Calculated properties

Task: estimate the r²SCAN+rVV10 result for Cr₂CF₂ (No. 164).
Answer: volume per atom 10.5 Å³/atom

Task: estimate the r2SCAN meta-GGA result for Li₃Ni₂RhO₆ (No. 12).
Answer: volume per atom 8.7 Å³/atom

Q: What does r²SCAN+rVV10 give for MnFe₃Se₄ (No. 121)?
A: The volume per atom is 22.7 Å³/atom.

Q: What does r2SCAN meta-GGA give for TiCd (No. 129)?
A: The volume per atom is 18.7 Å³/atom.
As measured, TiCd (P4/nmm) has a volume of 18.88 Å³/atom (diffraction).

Task: estimate the r²SCAN+rVV10 result for K₃Ca₂Y₃Se₈ (No. 6).
Answer: volume per atom 27.9 Å³/atom

Task: estimate the DFT (PBE) result for tetrachloroplumbane (No. 217).
Answer: volume per atom 54.0 Å³/atom
As measured, PbCl4 (C2/c) has a volume of 30.40 Å³/atom (150 K, diffraction).

Q: What does r²SCAN+U give for NiMn₂O₆ (No. 136)?
A: The volume per atom is 9.0 Å³/atom.

Task: estimate the r²SCAN+rVV10 result for CaGdAgS3 (C2/c).
Answer: volume per atom 22.2 Å³/atom

Task: estimate the r2SCAN meta-GGA result for YNiC₂ (No. 38).
Answer: volume per atom 12.1 Å³/atom

Task: estimate the DFT (PBE) result for Ti₂Fe₃Al₂ (No. 191).
Answer: volume per atom 13.6 Å³/atom

Task: estimate the HSEsol result for BeB₂S₄ (No. 111).
Answer: volume per atom 13.5 Å³/atom

Q: What does DFT (PBE) give for TlF (P63/mmc)?
A: The volume per atom is 23.0 Å³/atom.
When TlF (Pma2) is measured, the volume is 20.52 Å³/atom (diffraction).

Task: estimate the r²SCAN+rVV10 result for CdTlSb (No. 62).
Answer: volume per atom 28.7 Å³/atom
In experiments on it, the volume is 28.34 Å³/atom (diffraction).

Task: estimate the r2SCAN meta-GGA result for Na₄BaI₅ (No. 129).
Answer: volume per atom 36.7 Å³/atom

Task: estimate the DFT (PBE) result for OsIn₃ (No. 136).
Answer: volume per atom 23.3 Å³/atom

Task: estimate the r²SCAN+rVV10 result for RbAu4In4 (I4/m).
Answer: volume per atom 25.8 Å³/atom